{"formula": "alpha-quartz SiO2", "sg": "P3221", "xc": "PBE+D2", "remark": "doubtful: it includes the strain energy of another functional's geometry", "E − E(P43212) [meV per atom]": -14.86}
{"formula": "hexagonal CuIn2SnO6", "sg": "P-6m2, hexagonal", "case": "at 10 GPa", "xc": "PBEsol", "volume [Å^3/atom]": 12}
{"formula": "PbCdTe2", "sg": "P3m1", "case": "at 2 GPa", "xc": "LDA", "electron effective mass m* [m_0]": 0.27}
{"formula": "CuPt-ordered GaAs0.5Sb0.5", "case": "-1% uniaxial strain along [1-100]", "xc": "PBE", "density of states N(E) averaged over approximately EF ± 0.2 eV [states/eV per atom]": 0.030, "strain-induced change in total energy [meV per atom]": 0.749, "uniaxial stress (tension positive) [GPa]": -0.822}
{"formula": "hexagonal Na6AsBi", "sg": "P-6m2, hexagonal", "xc": "PBE", "a [Å]": 5.292, "lattice constant c [Å]": 9.404, "density [g cm⁻³]": 3.072, "nearest-neighbor distance averaged over all atoms [Å]": 3.032}
{"formula": "cubic Ir3Pb", "sg": "Pm-3m, cubic", "xc": "LDA", "remark": "doubtful", "average Fermi velocity [10⁵ m/s]": 2.301}
{"formula": "orthorhombic MnFe2Pt4Ni5", "sg": "Pmm2, orthorhombic", "case": "+2% biaxial strain in the (100) plane", "xc": "SevenNet-l3i5 (machine-learned potential)", "volume [Å^3/atom]": 13}
{"formula": "orthorhombic molybdenum digermanide", "sg": "Pnma, orthorhombic", "case": "+3% biaxial strain in the (001) plane", "xc": "SevenNet-0 (machine-learned potential)", "volume [Å^3/atom]": 17, "measured": "unstrained MoGe2 (Pnma): volume = 15.65 Å³/atom (diffraction)"}
{"formula": "orthorhombic Nb3ZrO8", "sg": "Cmmm, orthorhombic", "xc": "MS2", "remark": "doubtful", "density of states N(E) averaged over approximately EF ± 0.4 eV [states/eV per atom]": 0.841}
{"formula": "In4GaPAs4", "sg": "I4mm", "xc": "PBE", "density of states N(E) averaged over approximately EF ± 0.2 eV [states/eV per atom]": 0.563}
{"formula": "tetragonal TiCoCuAl", "sg": "P4mm, tetragonal", "xc": "PBE", "in-plane ρ0 × λ (⊥ c) [10⁻¹⁶ Ω m²]": 9.884, "ρλ along the c-axis [10⁻¹⁶ Ω m²]": 16.56}
{"formula": "orthorhombic HfZrTi2O8", "sg": "Cmm2, orthorhombic", "case": "+0.5% uniaxial strain along [100]", "xc": "MS2", "remark": "doubtful: the result may have an error that comes from the set-up or the analysis", "electron effective mass m* [m_0]": 1.31}
{"formula": "α-Ti", "sg": "P63/mmc", "xc": "PBEsol", "K0 [GPa]": 120, "measured": "bulk modulus = 109.4 GPa (isothermal, piston-cylinder compression)"}
{"formula": "HfTiS2Se2", "case": "freestanding sheet, +1.5% uniaxial strain along a shortest lattice vector, other dimensions held", "xc": "HSE06", "calculated E_gap [eV]": 1.0}
{"formula": "Na2W3O9", "sg": "P-3m1", "xc": "PBEsol", "volume [Å^3/atom]": 12}
{"formula": "monoclinic ordered Sn0.5Si0.5O2", "sg": "C2, monoclinic", "xc": "PBE", "a [Å]": 5.319, "b-axis length [Å]": 9.430, "lattice constant c [Å]": 9.000, "density [g cm⁻³]": 3.102, "nearest-neighbor distance averaged over all atoms [Å]": 1.708, "β (conventional cell) [degrees]": 90.87}